Calculated properties

HSE06@PBE run on In2GeSiO7 (Cm, #8) finished: theoretical Eg (direct) = 4.273 eV
LAK run on hcp Ir, +2% isotropic strain within the (0001) plane (remark: doubtful) finished: mean carrier speed at the Fermi energy = 4.753 10⁵ m/s, E(ε) − E(0) = 19.43 meV/atom
GGA-PBEsol run on Nb3CN (R3m, #160), in the Zr3CN lattice finished: mean nearest-neighbor separation = 2.242 angstrom, Nb-site bond distance averaged over the first neighbor shell = 2.280 angstrom
DFT-LDA run on NiPd (P-3m1, #164) finished: density of states N(E) averaged over approximately EF ± 0.2 eV = 2.007 states/eV per atom, mean carrier speed at the Fermi energy = 2.029 10⁵ m/s, degree of spin polarisation around EF = -71.56 %, maximum spin magnetic moment on a single atom = 0.779 μ_B
Tersoff (force field) run on GeSi7 (P-43m, #215), -2.25% isotropic strain within the (001) plane finished: E(ε) − E(0) = 9.704 meV/atom, average in-plane stress (σxx + σyy)/2 (tensile > 0) = -3.384 GPa
PBE+D3(BJ) run on HfSSe (P3m1) finished: single-crystal elastic constant C33 = 44.92 GPa, single-crystal elastic constant C44 = 13.14 GPa
GGA-PBE run on Hg5STe4 (I4/mmm, #139), in the Pb5STe4 lattice finished: density of states N(E) averaged over approximately EF ± 0.2 eV = 0.720 states/eV per atom
GGA-PBEsol run on Y2CrN2O2 (P-6m2), at 3 GPa finished: net magnetic moment μ = 0.2 μ_B/atom
r²SCAN run on Nb2MnB2 (P4/mbm, #127) (remark: doubtful: it includes the strain energy of another functional's geometry) finished: ΔHf = -0.6 eV atom⁻¹
DFT-LDA run on SnSi3O8 (C2/m, #12), under +1.5% shear between [100] and [010] finished: orientationally averaged effective hole mass (harmonic average) = 1.428 m_0
PBE0 run on CdZnSSe (P3m1, #156), under an applied pressure of 4 GPa finished: theoretical Eg (direct) = 2.494 eV; vs measured: Cd0.5Zn0.5S0.5Se0.5 (wurtzite, P63mc): band gap = 2.45 eV (film, 300 K, optical transmission)
GFN1-xTB (tight binding) run on zincblende InAs (F-43m, #216), [111] axis strained by +2%, remaining dimensions unchanged finished: min. optical phonon freq. at Γ (imag. as negative) = 218.7 cm^-1